LDA predicts that a 2D form of mercury dichloride (in the unit cell of CdCl2) has an EA of 4.63 eV.
r2SCAN predicts that Ta8CN7 [Pm] (+3% axial strain along [100] at fixed cross-section) has a density of states within about 0.4 eV of the Fermi energy of 0.249 states/eV per atom, a strain energy of 13.63 meV atom⁻¹ and a longitudinal stress in uniaxial tension (+) or compression (−) of 11.08 GPa.
PET-MAD-S 1.6 (machine-learned potential) predicts that ordered In0.5Sc0.5N [P4/mmm] has an enthalpy of formation of -1.05 eV atom⁻¹.
MACE-MPA-0 (machine-learned potential) predicts that La2YLuO6 [P3m1] (uniaxial [0001] strain of +1%) has a strain energy of 0.490 meV atom⁻¹ and a longitudinal stress in uniaxial tension (+) or compression (−) of 1.055 GPa.
MACE-MPA-0 (machine-learned potential) predicts that AlB2-type tantalum diboride [P6/mmm] (under 6 GPa) has an atomic volume of 9.0 A^3/atom. Experiment gives TaB2 (P6/mmm) at ambient pressure a volume of 8.93 Å³/atom (diffraction).
r2SCAN gives LaIr3Ge2 [P6/mmm] (+3% uniaxial strain along [1-100]) a lowest zone-center optical phonon frequency (negative if imaginary) of 47.92 1/cm.
MACE-MPA-0+D3(BJ) (machine-learned potential) gives KH2OCl [Cmcm] an enthalpy of formation of -1.61 eV atom⁻¹.
PET-MAD-S 1.6 (machine-learned potential) predicts that titanium mononitride (+2% (001) biaxial strain, out-of-plane dimension fixed) has a lowest zone-center optical phonon frequency (negative if imaginary) of 479.7 1/cm.
PBE gives EuSiN2 [P3m1] (remark: doubtful) a density of states within about 0.2 eV of the Fermi energy of 0.336 states/eV per atom and a spin polarization ratio near the Fermi energy of 84.87 %.
MACE-MPA-0 (machine-learned potential) gives ordered Ta0.2Nb0.8N [C2/m] an atomic volume of 11.1 A^3/atom.
PBE+U predicts that RbNaMnO2 [Cccm] has a largest atomic spin magnetic moment of 4.470 μ_B.
r2SCAN gives ordered Sc0.25In0.25Al0.5N [I-4] (uniaxial [001] strain of +2.4%) an atomic volume of 12.6 A^3/atom.
PBE gives In6GeS [P-6m2] a density of states within about 0.2 eV of the Fermi energy of 0.439 states/eV per atom.
r2SCAN predicts that KLaZr2O6 [Amm2] (remark: doubtful: it includes the strain energy of another functional's geometry) has an enthalpy of formation of -3.48 eV atom⁻¹.
PBEsol gives cubic germanium monotelluride a polycrystalline Poisson's ratio ν (Hill average) of 0.178, a polycrystalline P-wave velocity of 4.279 km s⁻¹, an isotropic aggregate V_S of 2.679 km s⁻¹ and a Debye temperature from elastic constants of 297.6 K. Experimentally, GeTe (R3m) has a Poisson's ratio of 0.27 (resonant ultrasound spectroscopy at room temperature), a longitudinal speed of sound of 2.98 km/s (polycrystal, 300 K, resonant ultrasound) and a transverse speed of sound of 1.74 km/s (polycrystal, 300 K, resonant ultrasound). Experimentally, GeTe (trigonal, distorted NaCl, R3m) has a Debye temperature of 205 K (calorimetric, 3-D Debye fit to heat capacity, 50 K to room temperature).
PBEsol predicts that NbMoCo10 [R-3] (remark: doubtful) has a total magnetic moment per atom of 0.91 Bohr magnetons per atom.
SevenNet-0+D3(BJ) (machine-learned potential) gives ordered In0.5Ga0.5S0.5Se0.5 [P-6m2] a lowest zone-center optical phonon frequency (negative if imaginary) of 17.95 1/cm.
optB88-vdW gives SnGe2Sb2Te6 [R3m] an atomic volume of 33.3 A^3/atom.
PET-OMAD-S (machine-learned potential) predicts that LuRuB [P-62m] has an atomic volume of 13.7 A^3/atom.
PBE+D3(BJ) gives VPtSSe3 [P3m1] an a-axis lattice constant of 3.581 Å, a c-axis lattice parameter of 10.48 Å, a ρ_calc of 7.348 g/cm³, an average distance from each atom to its closest neighbor of 2.470 Å, a shortest Se–neighbor distance in the first coordination shell of 2.487 Å and a maximum first-shell bond length around selenium of 2.549 Å.
GLLB-SC predicts that zinc-blende GaP [F-43m] (-1% biaxial strain in the (110) plane) has a directional harmonic mean hole mass ⟨1/m_h*⟩⁻¹ of 0.246 m₀. When unstrained GaP (F-43m) is measured, the hole mass is 0.6 m_e (weighted average).
SevenNet-l3i5 (machine-learned potential) gives LiAu2 [P-3m1] (biaxially strained by +3.6% in the (0001) plane) a strain energy of 26.10 meV atom⁻¹ and a half-trace of the in-plane stress tensor (compression negative) of 6.005 GPa.
PBEsol predicts that MgCoO2 [P4/mmm] has an atomic volume of 9.6 A^3/atom.
PBE predicts that ordered Y2Ga0.5Al0.5As3 [P3m1] has a calculated electronic band gap of 0.56 eV.